{"compound": "YNbO4", "space_group": "P2/c", "system": "neutral H_i defect, supercell size: 24 atoms", "method": "r2SCAN+D3(BJ)", "net spin magnetization integrated over the cell [Bohr magnetons]": 1, "maximum local spin moment [Bohr magnetons]": 0.299}
{"compound": "TaWCSi", "space_group": "P-1", "system": "neutral V_Ta defect (16-fold site), +1.2% biaxial strain in the (001) plane of the ordered structure, 24-atom supercell, referenced to the pure elements", "method": "DFT-PBEsol", "defect formation enthalpy ΔH_f [eV]": 1.8}
{"compound": "β-InSe", "space_group": "P6_3/mmc", "system": "2D sheet, N = 3 layers", "method": "r2SCAN+D3(BJ)", "theoretical smallest direct gap [eV]": 1.218, "measured": "bulk InSe (P63/mmc): band gap 1.28 eV"}
{"compound": "PdAu4Cu3Sn4", "space_group": "C2/m", "system": "neutral Sn-on-Cu antisite (site 1 of 3), 36-atom cell, from the pure elements", "method": "DFT (r2SCAN)", "remark": "doubtful", "defect formation enthalpy ΔH_f [eV]": 0.8}